Computed values

At the r2SCAN level, Ta2Mn3Si [P63/mmc] shows a largest atomic moment of 2.00 μB, a magnetisation of 0.00 T, a size of the spin polarisation at Fermi level of 0.00 % and a lead of parallel spins over the best other order of -19 meV per magnetic atom.
According to r2SCAN, the (112) surface of MgAu2SnS4 [P-42m] has a surface energy of 0.1 J/m2.
In experiments on Sc2Co (I4/mcm), the volume is 19.04 Å³/atom (diffraction). At the r2SCAN level, tetragonal Sc₂Co [I4/mcm] shows a volume of 19 Å³/atom.
According to r2SCAN+U, orthorhombic LiMnVO₄ [Cmcm] has a formation energy of -2.4 eV/atom.
According to r2SCAN+rVV10, monoclinic ordered ZnSnSb₀.₅As₁.₅ [C2] has a density of 5.61 g/cm³, an energy above competing phases of 14 meV/atom and a cohesive energy of 2.96 eV/atom.
In the lab, Sb2AsS2 (C2/m) shows a density of 5.21 g/cm³ (pääkkönenite, calculated from X-ray cell). At the r2SCAN+rVV10 level, monoclinic Sb₂AsS₂ [C2/m] shows a density of 5.18 g/cm³, an energy above competing phases of -9 meV/atom and a cohesive energy of 3.19 eV/atom.
According to r2SCAN, a tetragonal HfZrSb(1 1 2) slab [I4/mmm] has a surface energy of 1.3 J/m2.
At the r2SCAN+rVV10 level, trigonal BaBi₂O₆ [P3̄1m] shows a shear modulus of 33 GPa and a Young's modulus of 86 GPa.
At the r2SCAN level, tetragonal YPd₄Al₈ [I4/mmm] shows a magnetic moment of 0.0 μB/atom.
According to r2SCAN, hexagonal BaZrSi₃O₉ [P6̄c2] has a magnetic moment of 0.0 μB/atom.
Experiment gives Rb2S5 (P212121) a density of 2.618 g/cm³ (rhombic, 288 K). According to r2SCAN, Rb2S5 [P212121] has a density of 2.68 g/cm³, an energy above competing phases of -14 meV/atom and a cohesive energy of 3.05 eV/atom.
At the r2SCAN level, cubic ScGe [Fm3̄m] shows a formation energy of -0.6 eV/atom.
At the HSE06 level, monoclinic Li₅YO₄ [P2/m] shows a computed band gap of 5.9 eV.
At the r2SCAN+rVV10 level, Rb2GeBr6 [Fm-3m] shows a magnetic moment of 0.0 μB/atom.
At the r2SCAN level, orthorhombic BaGe₆N₈ [Imm2] shows a volume of 14 Å³/atom.
Experimentally, Al4SiC4 (P63mc) has a volume of 11.20 Å³/atom (298 K, diffraction). At the PBEsol level, orthorhombic Al₄SiC₄ [Pnma] (compare: mixture) shows a volume in PBEsol of 11.19 Å³ per atom and a formation energy in PBEsol of -0.103 eV per atom.
According to r2SCAN, rhombohedral TiVO₃ [R3c] has a formation energy of -3.0 eV/atom.
According to r2SCAN, tetragonal Ra₃In₂O₅F₂ [I4/mmm] has a shear modulus of 36 GPa and a Young's modulus of 95 GPa.
At the r2SCAN level, MnCo5Zn4 [P4/mmm] shows a largest atomic moment of 2.91 μB, a magnetisation of 0.33 T, a size of the spin polarisation at Fermi level of 31 % and a lead of parallel spins over the best other order of -52 meV per magnetic atom.
Measurements on HgS (F-43m) find a formation enthalpy of -54 kJ/mol, or -0.28 eV/atom (β, cubic). At the r2SCAN+rVV10 level, metacinnabar (HgS) shows a formation energy of -0.2 eV/atom.
At the r2SCAN+rVV10 level, a chalcopyrite CdSnP₂(1 1 6) slab [I4̄2d] shows a surface energy of 0.9 J/m2.
At the r2SCAN level, monoclinic La₂RhCu [P2₁/m] shows a density of 7.57 g/cm³, an energy above competing phases of 16 meV/atom, a cohesive energy of 4.79 eV/atom and a states at Fermi level of 0.74 per eV per atom.
According to r2SCAN, a hexagonal Th₂NiP₂(112̄8) slab [P6₃/mmc] (spin polarization neglected) has a surface energy of 1.6 J/m2.
At the r2SCAN level, Ca5V3O12 [Pnma] shows a lead of the best altermagnetic order over the best other of -0.3 meV per magnetic atom.